| formula | space group | system | functional | remark | result | experiment |
|---|---|---|---|---|---|---|
| tetragonal BaYbCu2Se2F2 | P4mm, No. 99 | - | DFT-HSE06 | doubtful: the pseudopotential, basis or grid may have caused an error; 4f levels left out | theoretical minimum direct band gap 2.448 eV | - |
| monoclinic Cd3Mg3TeS3Se2 | Cm, No. 8 | - | GW (G0W0@r2SCAN) | - | theoretical minimum direct band gap 2.636 eV | - |
| Ti3Sn2S3Se7 | P3m1 | on the lattice of Hf3Sn2S3Se7 | DFT-HSE06 | - | theoretical minimum direct band gap 0.859 eV | - |
| Hf2N2Se | P63/mmc | +0.8% biaxial strain in the (0001) plane | DFT-HSE06 | - | theoretical minimum direct band gap 2.750 eV | - |
| tetragonal AgCuHgSiSe4 | I-4, No. 82 | - | SCAN0 | - | theoretical minimum direct band gap 1.622 eV; median photon energy of the optical transitions 5.569 eV | - |
| rhombohedral Ge2SSe | R3m, No. 160 | - | DFT (LDA) | doubtful: the gap is so narrow that the bands may be crossed or inverted | theoretical minimum direct band gap 1.113 eV | Ge2SSe (alloy, Pnma): smallest direct gap 1.38 eV (polarised absorption and photoreflectance) |
| Ag4CuCl5 | R3m | - | DFT-HSE06 | - | theoretical minimum direct band gap 2.055 eV | - |
| C2Br4 | P21/c | at 2 GPa | B1WC | - | theoretical minimum direct band gap 4.495 eV | - |
| half-Heusler TiNiGe | F-43m | +2.4% uniaxial strain along [111] | DFT-HSE06 | - | theoretical minimum direct band gap 1.694 eV; hole effective mass m_h* harmonically averaged over directions 0.713 m0; energy relative to the unstrained structure 6.706 meV/atom; σ_uniaxial (tensile > 0) 6.047 GPa | - |
| 3R-AgScO2 | - | - | DFT-HSE06 | - | theoretical minimum direct band gap 4.164 eV; hole effective mass m_h* harmonically averaged over directions 0.716 m0; isotropic shear modulus μ (Hill approximation) 41.79 GPa; aggregate Young's modulus Y (VRH) 113.5 GPa; C11 217.4 GPa; C12 66.71 GPa | - |
| Ge3Si3N8 | R3 | -1.5% biaxial strain in the (0001) plane | SCAN+rVV10 | - | theoretical minimum direct band gap 3.732 eV | - |
| C26H8F4N4S2 | P21/c | at 1.5 GPa | r2SCAN+D3(BJ) | - | theoretical minimum direct band gap 0.389 eV | - |
| MgPbSSe | R3m | +2.4% uniaxial strain along [0001], other dimensions held | HSE06@PBE | - | theoretical minimum direct band gap 1.807 eV | - |
| orthorhombic PbCaZnS3 | Cmcm, No. 63 | - | DFT-PBEsol | - | theoretical minimum direct band gap 1.993 eV | - |
| HfTi3O8 | Cm | -2% biaxial strain in the (001) plane | DFT-PBEsol | - | theoretical minimum direct band gap 2.648 eV | - |
| SrPbZn2O2S2 | P3m1 | +1.2% uniaxial strain along [11-20] | DD-r2SCANH | - | theoretical minimum direct band gap 3.785 eV; median photon energy of the optical transitions 7.495 eV | - |